{"formula": "Cu2MnTe2", "sg": "#216", "xc": "r²SCAN+rVV10", "atomic volume [Å³/atom]": 21.4}
{"formula": "MgBe2O3", "sg": "#36", "xc": "r2SCAN", "atomic volume [Å³/atom]": 8.2}
{"formula": "leonardsenite (MgAlF5·2H2O)", "observed": "volume 9.32 Å³/atom (diffraction)", "xc": "r²SCAN+rVV10", "atomic volume [Å³/atom]": 9.0}
{"formula": "dicalcium aluminate", "sg": "#26", "xc": "r2SCAN", "atomic volume [Å³/atom]": 11.3}
{"formula": "K3Cu2Mn2F12", "sg": "#12", "xc": "r2SCAN", "atomic volume [Å³/atom]": 13.7}
{"formula": "TlAuBr4", "sg": "#12", "xc": "r²SCAN+rVV10", "atomic volume [Å³/atom]": 31.6}
{"formula": "FeScO3", "sg": "#62", "xc": "r²SCAN+U", "atomic volume [Å³/atom]": 10.3}
{"formula": "CaFeN", "sg": "#131", "xc": "r2SCAN", "atomic volume [Å³/atom]": 15.6}
{"formula": "K2Na3Mn2I9", "sg": "R3", "xc": "r2SCAN", "atomic volume [Å³/atom]": 45.5}
{"formula": "rocksalt lutetium monotelluride", "observed": "volume 26.48 Å³/atom (diffraction)", "xc": "r²SCAN+rVV10", "atomic volume [Å³/atom]": 26.9}
{"formula": "HgGa4P4Se", "sg": "#160", "xc": "r2SCAN", "atomic volume [Å³/atom]": 21.7}
{"formula": "Ca2AgSi3", "sg": "#69", "observed": "volume 21.55 Å³/atom (diffraction)", "xc": "r2SCAN", "atomic volume [Å³/atom]": 21.5}